| compound | symmetry | case | experiment | functional | remark | calculated band-gap energy [eV] |
|---|---|---|---|---|---|---|
| rock-salt KBr | Fm-3m | - | band gap = 7.4 eV | r²SCAN | - | 5.07 |
| (11-20) FeCo surface | P-6m2 | 6.1 Å film | bulk FeCo (phase not stated): band gap = 0 eV (metallic, no gap) | DFT-LDA | doubtful | 0.00 |
| (11-20) ZnCdSrAs2 surface | P3m1 | 4.3 Å film | - | HSE06@PBE | - | 1.67 |
| WSSe | Cm | - | WSSe (P3m1): optical gap = 1.89 eV (film, 1 layer, 4 K, reflectance contrast and photoluminescence) | HSE06@PBE | - | 1.34 |
| TiVO4 | Cmmm | (010) surface, 13.1 Å film | - | GGA-PBE | - | 0.00 |
| SnPbSe2 | R-3m | - | - | r²SCAN | doubtful: the gap is so narrow that the bands may be crossed or inverted | 0.09 |
| Bi2PbSe4 | R-3m | - | band gap = 0.32 eV | HSE | - | 0.79 |
| (010) Al2GaIn2P5 surface | Cm | 8.0 Å film | - | GGA-PBEsol | - | 1.35 |
| (010) NbAlO4 surface | Pnc2 | 9.2 Å film | - | r²SCAN | - | 3.26 |
| MgCdZn2S4 | P3m1 | (11-20) surface, 4.0 Å film | - | GGA-PBE | - | 2.86 |
| HfZrO4 | I-4m2 | - | - | r²SCAN | - | 4.58 |
| (10-10) Zr3Te2S surface | R32 | 7.4 Å film | - | GGA-PBEsol | - | 0.00 |
| (100) TiAl3-type Ga3Nb surface | - | 5.7 Å film | - | GGA-PBEsol | - | 0.00 |
| ZnMgGe2O6 | Cm | - | - | GGA-PBEsol | - | 0.41 |
| (001) rock-salt ScN surface | Fm-3m | 11.3 Å film | bulk ScN (Fm-3m): band gap = 0.9 eV | PBE0 | - | 1.73 |
| MoP | - | (10-10) film, about 8 Å thick, with C for the outermost P | - | GGA-PBEsol | - | 0.00 |